Calculations on CuIn2 (space group Fm-3m, No. 225) with DFT-PBEsol yield a bulk modulus B0 of 71 GPa.
With PBE+D4, we obtain for w-boron nitride (space group P63mc, No. 186) (biaxial ε∥ = +1.2%, (0001) plane) a computed direct band gap of 8.115 eV. Experiment gives BN (hexagonal (h-BN), P63/mmc) a smallest direct gap of 6.4 eV (film, 300 K, photocurrent spectroscopy).
Calculations on ScIn3N4 (space group Pm-3m) with PET-OMat-S (machine-learned potential) yield a bulk modulus B0 of 164 GPa.
Calculations on HgSSeZn (space group P4/mmm, No. 123) with PBE+D3(BJ) yield a density of states within about 0.2 eV of the Fermi energy of 0.295 states/eV per atom and an average Fermi velocity of 6.382 10⁵ m/s.
Calculations on Al2AsSb (space group P4/mmm, No. 123) with PET-MAD-S 1.6 (machine-learned potential) yield a c44 of 23.45 GPa, a VRH Poisson's ratio of 0.300, an aggregate compressional wave velocity VP of 4.920 km/s, a polycrystalline transverse sound velocity of 2.629 km/s and a θD from elastic constants of 316.8 K.
With PET-OMat-S (machine-learned potential), we obtain for Al3B5N8 (space group Imm2, No. 44) (remark: doubtful: it includes the strain energy of another functional's geometry) a heat of formation of -0.84 eV/atom.
Calculations on HgMgO4Pd2 (space group C2/m, No. 12) with MACE-MPA-0 (machine-learned potential) (remark: without LO-TO splitting) yield an ω_max(Γ) of 554 cm-1.
With DFT-PBE, we obtain for Ba3ZrNbSnO9 (space group Amm2) a heat of formation of -2.75 eV/atom.